compound  symmetry  case  theory  result  experiment
defect chalcopyrite zinc gallium sulfide  I-4  -  PET-OMAD-S (machine-learned potential)  Hill-averaged shear modulus GH 30.67 GPa; Hill Young's modulus EH 75.43 GPa; elastic tensor component C11 68.78 GPa; elastic tensor component C12 31.39 GPa; elastic tensor component C13 35.34 GPa; elastic tensor component C33 78.25 GPa  -
antifluorite disodium selenide  -  -  PET-OMAD-S (machine-learned potential)  Hill-averaged shear modulus GH 13.85 GPa; Hill Young's modulus EH 34.69 GPa; elastic tensor component C11 42.26 GPa; elastic tensor component C12 13.82 GPa; elastic tensor component C44 13.62 GPa; Poisson's ratio (Hill) 0.252  -
TaNbC2 (tantalum niobium carbide)  P-6m2  -  PET-OMat-S (machine-learned potential)  Hill-averaged shear modulus GH 57.10 GPa; Hill Young's modulus EH 158.1 GPa; elastic tensor component C11 281.9 GPa; elastic tensor component C12 261.9 GPa; elastic tensor component C13 107.5 GPa; elastic tensor component C33 545.7 GPa  -
YPd2Si2 (yttrium palladium silicide)  I4/mmm  -  PET-OMAD-S (machine-learned potential)  Hill-averaged shear modulus GH 52.55 GPa; Hill Young's modulus EH 139.4 GPa; elastic tensor component C11 191.0 GPa; elastic tensor component C12 77.38 GPa; elastic tensor component C13 118.7 GPa; elastic tensor component C33 208.7 GPa  -
In2AlP3 (indium aluminum phosphide)  P3m1  -  PBEsol  Hill-averaged shear modulus GH 35.82 GPa; Hill Young's modulus EH 92.24 GPa; elastic tensor component C11 126.9 GPa; elastic tensor component C12 48.47 GPa; elastic tensor component C13 40.78 GPa  -
In2AlN3 (indium aluminum nitride)  P3m1  -  PET-OMAD-S (machine-learned potential)  Hill-averaged shear modulus GH 61.59 GPa; Hill Young's modulus EH 162.3 GPa; elastic tensor component C11 240.4 GPa; elastic tensor component C12 101.8 GPa; elastic tensor component C13 88.60 GPa; elastic tensor component C33 300.6 GPa  -
RbTlO2 (rubidium thallium oxide)  R-3m  -  PET-OMAD-S (machine-learned potential)  Hill-averaged shear modulus GH 29.09 GPa; Hill Young's modulus EH 77.68 GPa; elastic tensor component C11 122.7 GPa; elastic tensor component C12 75.79 GPa; elastic tensor component C13 45.91 GPa; elastic tensor component C33 128.2 GPa  -
Ga3P2N  P3m1  -  PET-OMAD-S (machine-learned potential)  Hill-averaged shear modulus GH 48.77 GPa; Hill Young's modulus EH 125.1 GPa; elastic tensor component C11 160.6 GPa; elastic tensor component C12 61.43 GPa; elastic tensor component C13 55.18 GPa; elastic tensor component C33 203.6 GPa  -
niobium diarsenide  C2/m  -  PBEsol  Hill-averaged shear modulus GH 96.93 GPa; Hill Young's modulus EH 236.0 GPa; Poisson's ratio (Hill) 0.217; polycrystalline longitudinal elastic wave velocity vl 5.949 km s⁻¹; aggregate shear-wave velocity VS 3.575 km s⁻¹; Debye temperature ΘD from the average sound velocity 451.6 K  -
w-indium(III) nitride  -  -3% biaxial strain in the (0001) plane  PBEsol  Hill-averaged shear modulus GH 52.05 GPa; Hill Young's modulus EH 140.8 GPa; elastic tensor component C11 234.2 GPa; elastic tensor component C12 131.4 GPa; elastic tensor component C13 105.5 GPa; elastic tensor component C33 279.7 GPa  InN (P63mc): C11 225 GPa (film, grazing-incidence inelastic x-ray scattering), C13 108 GPa (film, grazing-incidence inelastic x-ray scattering), C33 265 GPa (film, grazing-incidence inelastic x-ray scattering); unstrained InN (P63mc): C12 104 GPa (298 K)
tetragonal magnesium dihydride  -  -  PET-OMAD-S (machine-learned potential)  Hill-averaged shear modulus GH 30.36 GPa; Hill Young's modulus EH 76.58 GPa; elastic tensor component C11 70.96 GPa; elastic tensor component C12 44.66 GPa; elastic tensor component C13 33.29 GPa; elastic tensor component C33 124.4 GPa  -
BaAlSiH  P3m1  -  PBEsol  Hill-averaged shear modulus GH 41.23 GPa; Hill Young's modulus EH 98.43 GPa; elastic tensor component C11 136.0 GPa; elastic tensor component C12 33.41 GPa; elastic tensor component C13 27.52 GPa; elastic tensor component C33 64.64 GPa  -